{"compound": "Sc2O", "space_group": "I4_1/amd, #141", "method": "isotropic Eliashberg theory in r2SCAN", "superconducting critical temperature Tc (isotropic Migdal–Eliashberg, r2SCAN, with any spin–orbit coupling correction) [K]": 0.0}
{"compound": "CuNbZrSi2As2", "space_group": "P4/nmm, #129", "method": "r2SCAN", "bulk modulus B0 [GPa]": 144}
{"compound": "Zn3WN4", "space_group": "P-43m", "system": "(110) surface", "method": "r2SCAN", "VBM depth below vacuum [eV]": 5.56}
{"compound": "ThCr2Si2-type Co2TlS2", "method": "r2SCAN", "net spin moment [μB per atom]": 0.00, "expt.": "net moment = 0.328 μB/atom (from the saturation magnetisation)"}
{"compound": "PbMg2N", "space_group": "R-3m, #166", "method": "r2SCAN, from the Fermi surface", "average plasma frequency [eV]": 5.70}
{"compound": "Ta3Al2", "space_group": "Cmmm", "system": "compare: mixture", "method": "PBEsol against the same mixture relaxed again", "ΔE vs. competing-phase mixture (PBEsol) [meV atom⁻¹]": 33}
{"compound": "Al3SnGeSb3", "space_group": "R3m", "method": "r2SCAN+rVV10", "theoretical density [g/cm3]": 4.55, "E_compound − E_competing phases [meV atom⁻¹]": 40, "crystal binding energy relative to isolated atoms [eV per atom]": 3.53}
{"compound": "PaTe5(041)", "space_group": "Cmcm, #63", "method": "r2SCAN+rVV10", "specific surface energy [J/m2]": 0.19}
{"compound": "barium tungstate", "space_group": "I4_1/amd, #141", "method": "r2SCAN", "formation energy per atom [eV per atom]": -2.83, "expt.": "BaWO4 (I41/a): formation enthalpy = -407 kcal/mol (298 K)"}
{"compound": "Mo2Ti2C3", "space_group": "R-3m, #166", "method": "r2SCAN", "α²F-weighted log-average phonon energy from r2SCAN [meV]": 30.6, "defect-free London length λL with the r2SCAN functional [nm]": 53, "clean-limit coherence length (r2SCAN) [nm]": 61, "Fermi-surface variation of the superconducting energy gap Δ calculated with r2SCAN [%]": 43, "λ⟨ω²⟩ (r2SCAN) [meV²]": 1236, "thermodynamic critical magnetic field at 0 K [mT]": 80}
{"compound": "Be10O7N2(11-20)", "space_group": "R3m, #160", "method": "r2SCAN", "specific surface energy [J/m2]": 1.62}
{"compound": "MgSnAsP", "space_group": "Cc", "method": "a photodiode's simulation (drift-diffusion, with HSE06's gap and AMSET on r2SCAN's bands)", "J_sat [A/cm²]": 8864.5, "quantum efficiency η at λ = 470 nm [%]": 100}
{"compound": "Ca2RuC18H18Br6", "space_group": "P-3, #147", "method": "r2SCAN+rVV10", "G [GPa]": 31, "modulus of elasticity [GPa]": 76}
{"compound": "chromium dinitride", "space_group": "P6_3/mmc, #194", "method": "r2SCAN", "formation energy per atom [eV per atom]": -0.34}
{"compound": "W2AsTe4", "space_group": "P-3m1, #164", "method": "r2SCAN+rVV10", "bulk modulus B0 [GPa]": 38}
{"compound": "Hf3GeO8", "space_group": "I-42m, #121", "method": "r2SCAN", "G [GPa]": 54, "modulus of elasticity [GPa]": 149}
{"compound": "Be2ZnAs2", "space_group": "P-4m2", "system": "temperature: 300", "method": "Boltzmann equation in PET-MAD, on a structure that the potential relaxed and DFT didn't", "off-diagonal share of the lattice thermal conductivity at room temperature in an MLIP-based BTE calculation [%]": 2.57, "fraction of the scattering of heat-carrying phonons arising from four-phonon (4ph) processes at room temperature in a Boltzmann transport calculation with a machine learning interatomic potential (MLIP) [%]": 16.2, "thermal-conductivity-weighted median phonon mean free path at room temperature from the BTE with a machine-learning interatomic potential [nm]": 17.8, "κL along a at room temperature (MLIP, BTE) [W/m·K]": 7.37, "κ_lat along the b axis at room temperature from the phonon Boltzmann equation with a machine-learned potential [W/m·K]": 7.37, "lattice thermal conductivity κL in the c direction at room temperature from the phonon BTE with a machine learning interatomic potential [W/m·K]": 4.76}
{"compound": "Ti2MnNi5O12", "space_group": "R3, #146", "method": "r2SCAN+U", "G [GPa]": 99, "modulus of elasticity [GPa]": 255}
{"compound": "NiCo(111)", "space_group": "Pmma, #51", "method": "r2SCAN", "work function [eV]": 4.76}
{"compound": "Bi3In", "space_group": "Pm-3m, #221", "method": "r2SCAN, intrinsic part, bands filled at 300 K", "r2SCAN spin Hall conductivity with spin polarization parallel to the spin current [ħ/e S/cm]": 0, "σSH (r2SCAN) [ħ/e S/cm]": 967}
{"compound": "GeSi3C4", "space_group": "Pmc2_1, #26", "method": "HSE06", "calculated smallest direct gap [eV]": 3.53, "theoretical density [g/cm3]": 3.99, "E_compound − E_competing phases [meV atom⁻¹]": 107}
{"compound": "Zr5Al3", "space_group": "I4/mcm", "method": "r2SCAN", "formation energy per atom [eV per atom]": -0.43, "expt.": "formation enthalpy = -384 kJ/mol, or -0.4975 eV/atom (Knudsen effusion)"}
{"compound": "PdAg2O3(110)", "space_group": "Imma, #74", "method": "r2SCAN", "specific surface energy [J/m2]": 0.59}
{"compound": "titanium monosulfide", "space_group": "I4_1md, #109", "method": "r2SCAN", "calculated band-gap energy [eV]": 0.00}